Calculated properties

formula  space group  case  theory  remark  result  lab value
Sc₅CN₄  I4/m, tetragonal  -  rVV10  -  density of states within about 0.2 eV of the Fermi level 0.309 states/eV per atom  -
VCr₃ (110) surface  Cmcm, orthorhombic  d_slab = 9.3 Å  PBEsol  -  theoretical band gap 0.00 eV  -
Y5SnTe4  I4/m  -  r2SCAN  -  lattice constant a 9.802 Å; lattice constant c 6.165 Å  -
NiV₂S₄ (010) surface  C2/m, monoclinic  d_slab = 6.3 Å  HSE06  -  theoretical band gap 0.00 eV  -
K2HN3C3O3  Cmcm  neutral C vacancy (site 1 of 2), 24-atom cell  HSE06  -  theoretical widest gap near the Fermi level 4.764 eV; theoretical gap between filled and empty levels 4.764 eV  undoped K2HN3C3O3 (Cmcm): optical gap 4.94 eV (UV absorption cut-off edge)
ordered In₂P₀.₅As₀.₅Bi  Amm2, orthorhombic  -  PBEsol  -  shear modulus (Hill average) 17.19 GPa; Young's modulus (Hill average) 45.77 GPa; highest zone-centre vibration of the computed cell 265.4 cm⁻¹; Poisson's ratio (Hill average) 0.331; longitudinal speed of sound in a polycrystal 3.268 km/s; transverse speed of sound in a polycrystal 1.642 km/s  -
fcc Ag  -  substitutional platinum, Pt doping level: 12.5%  r2SCAN  -  density of states within about 0.4 eV of the Fermi level 0.245 states/eV per atom  -
Sr2IrNiO6  I4/m  (100) surface, 5.5 Å film  PBEsol  -  density of states within about 0.2 eV of the Fermi level 0.402 states/eV per atom; spin polarisation near the Fermi level 5.77 %; largest spin moment on one atom 0.769 μB  -
Ag₂Al  P4/nmm, tetragonal  -  HSE06  doubtful  density of states within about 0.4 eV of the Fermi level 0.323 states/eV per atom  -
Ti₃V₂C₅  -  film with its surfaces parallel to the (010) planes, thickness of about 8 Å, with substitution of the outermost Ti by Cr  HSE06  doubtful  largest spin moment on one atom 1.841 μB  -
B2 ScCo  -  substitutional hafnium impurity at the scandium site, on 1 of 16 sublattice sites  r2SCAN  -  lattice constant a 3.134 Å; mean distance from the doped site to its 8 nearest neighbours 2.685 Å; change in volume per atom 0.222 %  -
WAs₂ (010) surface  Cmc2₁, orthorhombic  d_slab = 5.9 Å  PBEsol  -  work function 4.94 eV  -
rock-salt NaCl (001) surface  -  d_slab = 5.6 Å  r2SCAN  -  electron affinity 1.20 eV  NaCl (rock salt, Fm-3m): electron affinity 0.5 eV (single crystal, from lowering of Na work function at Na colloids in NaCl, photoconductivity versus photoemission threshold)
RhCo2Ni2Al5  P4/mmm  (101) surface, 5.6 Å film  r2SCAN  -  magnetic moment 0.26 μB per atom  -
TlPtAsO6  P312  -  SevenNet-l3i5 (machine-learned potential)  -  volume 12.4 Å³ per atom  -
MgLa₂SiO₆  I4/m, tetragonal  -  PBEsol+D3(BJ)  -  electron effective mass 0.57 electron masses  -